Task: estimate the r2SCAN+U result for Cu2CrO5 (I41/a).
Answer: formation energy -1.16 eV atom⁻¹

Q: What does r2SCAN give for LaPtNbO6 (F-43m)?
A: The computed smallest direct band-gap energy Eg,dir is 1.59 eV.

Measurements on Ce2MnN3 (Immm) find a formation enthalpy of -928 kJ/mol (oxide-melt drop solution calorimetry).
Task: estimate the r2SCAN result for orthorhombic Ce2MnN3 (Immm).
Answer: formation energy -1.48 eV atom⁻¹

Task: estimate the r2SCAN result for the (10-11) face of rhombohedral NiCrO3 (R-3).
Answer: surface energy per unit area 1.28 J/m2

Q: What does r2SCAN+DMFT on the frontier bands at 600 K give for Sr7Ta4V2O21 (R32) (bands: r2scan, kelvin: 600)?
A: The instantaneous m_loc along one axis (DMFT, frontier bands) is 1.01 μB.

Q: What does r2SCAN give for hexagonal HfNiGa (P-62m)?
A: The V/N is 15.1 A^3/atom.

Q: What does HSE06 give for rhombohedral LiBe4BN4 (R-3m)?
A: The computed Eg is 3.27 eV.

Task: estimate the derived from r2SCAN and from the RPA on formation and cohesion (on r2SCAN's orbitals) result for tetragonal ZnAl2Se4 (I-4).
Answer: absolute difference between the RPA and DFT formation energies 0.07 eV atom⁻¹

Task: estimate the r2SCAN result for monoclinic SrLa2ZnO5 (P21/c).
Answer: mass density 6.37 g/cm3, energy relative to competing phases 52 meV per atom and cohesion energy 5.84 eV atom⁻¹

Q: What does r2SCAN+rVV10 give for hexagonal SmAlSF4 (P63/mmc) (remark: 4f moments left out)?
A: The total magnetic moment per atom is 0.00 Bohr magnetons per atom.

Task: estimate the r2SCAN result for orthorhombic Ni3Cu3Te (Amm2).
Answer: mass density 8.31 g/cm3, energy relative to competing phases 38 meV per atom, cohesion energy 4.01 eV atom⁻¹ and DOS(EF) 0.64 per eV per atom

Q: What does r2SCAN give for Mn2Pd3S6 (Pmma)?
A: The rigidity modulus is 20 GPa and the Young's modulus (Y) is 52 GPa.

Q: What does r2SCAN give for trigonal In5Si2 (P-3m1)?
A: The formation energy is 0.23 eV atom⁻¹.

Task: estimate the r2SCAN result for monoclinic Cu2Mo2O5 (P2/m).
Answer: V/N 12.6 A^3/atom

Q: What does r2SCAN give for tetragonal Mn2Fe3NiGe2 (P-4m2)?
A: The total magnetic moment per atom is 0.26 Bohr magnetons per atom.

Q: What does r2SCAN give for orthorhombic SrSnC (Cmcm)?
A: The mass density is 4.82 g/cm3, the energy relative to competing phases is 11 meV per atom, the cohesion energy is 4.74 eV atom⁻¹ and the DOS(EF) is 0.25 per eV per atom.